Calculations on Mo2SeTe3 (P-6m2, hexagonal) with rev-vdW-DF2 yield a mean atomic volume of 24 Å^3/atom. Calculations on SeTeW (P-6m2, hexagonal) with PET-OMat-S+D3(BJ) (machine-learned potential) yield a mean atomic volume of 22 Å^3/atom. With PET-MAD-S 1.6 (machine-learned potential), we obtain for YP (Fm-3m) a mean atomic volume of 23 Å^3/atom. Measurements on YP (Fm-3m) find a volume of 22.69 Å³/atom (diffraction). Calculations on PtTi (P4/mmm) with PBEsol yield a mean atomic volume of 15 Å^3/atom. Measurements on PtTi (Pm-3m) find a volume of 16.26 Å³/atom (diffraction). With PBEsol, we obtain for CN5Nb5Zr (P4mm, tetragonal) (-0.8% uniaxial strain along [001]) a mean atomic volume of 11 Å^3/atom. With MACE-MPA-0 (machine-learned potential), we obtain for LaO8Ta2Y (P2, monoclinic) (+2% biaxial strain in the (010) plane) a mean atomic volume of 14 Å^3/atom. Calculations on K2Hg3Pb2S8 (C2) with PBEsol yield a mean atomic volume of 28 Å^3/atom. With PBE+D3(BJ), we obtain for zinc-blende BP a mean atomic volume of 11 Å^3/atom. Experimentally, it has a volume of 11.77 Å³/atom (diffraction).